Calculated properties

ordered Hf₀.₇₅Ti₀.₂₅ (space group No. 221) by DFT-PBE → density of states within about 0.4 eV of the Fermi level 1.569 states/eV per atom, energy of mixing from Hf and Ti in the Fm-3m structure 23.40 meV/atom
Si₄GeC₃ (space group No. 215) by DFT-r2SCAN (remark: doubtful) → density of states within about 0.4 eV of the Fermi level 0.078 states/eV per atom
NbV3 (space group Fm-3m) by DFT-PBEsol → density of states within about 0.4 eV of the Fermi level 1.558 states/eV per atom, shear modulus (Hill average) 29.06 GPa, Young's modulus (Hill average) 82.93 GPa, highest zone-centre vibration of the computed cell 254.9 cm⁻¹, energy of mixing from V and Nb in the Im-3m structure 54.77 meV/atom, Poisson's ratio (Hill average) 0.427
rock-salt ZrC by WC → density of states within about 0.4 eV of the Fermi level 0.151 states/eV per atom
palladium antimonide (PdSb₂) (space group No. 205) by DFT-PBEsol → density of states within about 0.4 eV of the Fermi level 0.337 states/eV per atom
Ge by DFT-PBE → density of states within about 0.4 eV of the Fermi level 0.047 states/eV per atom, shear modulus (Hill average) 43.11 GPa, Young's modulus (Hill average) 104.0 GPa, elastic constant C11 102.2 GPa, elastic constant C12 37.26 GPa, elastic constant C44 52.14 GPa; vs experiment: shear modulus = 56.46 GPa, Young's modulus = 131.6 GPa (isotropic aggregate from single-crystal elastic data), C11 = 129.2 GPa (single crystal, 273 K, high purity), C12 = 48 GPa (cubic, single crystal, 298 K), C44 = 66.7 GPa (cubic, single crystal)
ordered YSe₀.₂₅S₀.₇₅ (space group No. 221) by DFT (LDA) → density of states within about 0.4 eV of the Fermi level 0.417 states/eV per atom, shear modulus (Hill average) 45.69 GPa, Young's modulus (Hill average) 119.8 GPa, highest zone-centre vibration of the computed cell 290.5 cm⁻¹, energy of mixing from YS and YSe in the Fm-3m structure 19.57 meV/atom, Poisson's ratio (Hill average) 0.311
hcp Mg (space group No. 194) by RPBE → density of states within about 0.4 eV of the Fermi level 0.394 states/eV per atom, Drude plasma energy (mean over directions) 7.617 eV, Drude plasma energy (in the basal plane) 7.346 eV, Drude plasma energy (along c) 8.132 eV, resistivity times mean free path, ρλ (mean over directions) 9.910 10⁻¹⁶ Ω m², resistivity times mean free path, ρλ (in the basal plane) 10.34 10⁻¹⁶ Ω m²
La-Y-Sn compound LaYSn₆ (space group No. 225) by DFT-r2SCAN → density of states within about 0.4 eV of the Fermi level 0.506 states/eV per atom
B2 MgAg (space group Pm-3m) by DFT-r2SCAN → density of states within about 0.4 eV of the Fermi level 0.268 states/eV per atom
tantalum vanadium boride (Ta₂VB₆) (space group No. 166) by DFT (LDA) → density of states within about 0.4 eV of the Fermi level 0.390 states/eV per atom
hcp Li by DFT-PBEsol → density of states within about 0.4 eV of the Fermi level 0.469 states/eV per atom, Drude plasma energy (mean over directions) 6.497 eV, Drude plasma energy (in the basal plane) 6.407 eV, Drude plasma energy (along c) 6.674 eV, resistivity times mean free path, ρλ (mean over directions) 9.664 10⁻¹⁶ Ω m², resistivity times mean free path, ρλ (in the basal plane) 9.844 10⁻¹⁶ Ω m²; vs experiment: Li (Im-3m): plasma energy = 6.4 eV (by fitting optical data), plasma energy = 6.4 eV (Drude fit to optical data)
B2 RuAl (space group No. 221) by PBE+SOC → density of states within about 0.4 eV of the Fermi level 0.729 states/eV per atom
B2 TaMo, SL with (m, n) = (1, 1) by revPBE → density of states within about 0.4 eV of the Fermi level 0.664 states/eV per atom
MgBe (space group Pmma) by DFT-PBE → density of states within about 0.4 eV of the Fermi level 0.243 states/eV per atom
Nb-Mo compound NbMo (space group No. 129), SL with (m, n) = (4, 4) by vdW-DF2 → density of states within about 0.4 eV of the Fermi level 0.810 states/eV per atom
ruthenium phosphide (RuP₂) (space group No. 71) by DFT-r2SCAN → density of states within about 0.4 eV of the Fermi level 0.292 states/eV per atom, Drude plasma energy (mean over directions) 4.989 eV, resistivity times mean free path, ρλ (mean over directions) 14.62 10⁻¹⁶ Ω m²
MgCdAg2 (space group P4/mmm) by DFT (LDA) → density of states within about 0.4 eV of the Fermi level 0.262 states/eV per atom
AlB2-type VB2 (space group P6/mmm) by revTPSS → density of states within about 0.4 eV of the Fermi level 0.379 states/eV per atom
Zn₄Te₃O (space group No. 215) by revTPSS (remark: doubtful) → density of states within about 0.4 eV of the Fermi level 0.139 states/eV per atom
Ba-Li compound Ba₃Li (space group No. 225) by DFT-PBEsol → density of states within about 0.4 eV of the Fermi level 1.548 states/eV per atom, shear modulus (Hill average) 3.52 GPa, Young's modulus (Hill average) 8.83 GPa, highest zone-centre vibration of the computed cell 157.5 cm⁻¹, Poisson's ratio (Hill average) 0.256, longitudinal speed of sound in a polycrystal 1.725 km/s
Rh2AlZn (space group P4/mmm) by AM05 → density of states within about 0.4 eV of the Fermi level 0.324 states/eV per atom, energy of mixing from RhZn and RhAl in the Pm-3m structure -55.71 meV/atom
B2 TaW, SL with (m, n) = (1, 1) by DFT-PBEsol → density of states within about 0.4 eV of the Fermi level 0.665 states/eV per atom, Drude plasma energy (mean over directions) 8.218 eV, resistivity times mean free path, ρλ (mean over directions) 6.178 10⁻¹⁶ Ω m²
HfTiH4 (space group P4/mmm) by DFT (LDA) → density of states within about 0.4 eV of the Fermi level 0.301 states/eV per atom, shear modulus (Hill average) 35.71 GPa, Young's modulus (Hill average) 99.70 GPa, highest zone-centre vibration of the computed cell 1419 cm⁻¹, Poisson's ratio (Hill average) 0.396, longitudinal speed of sound in a polycrystal 4.968 km/s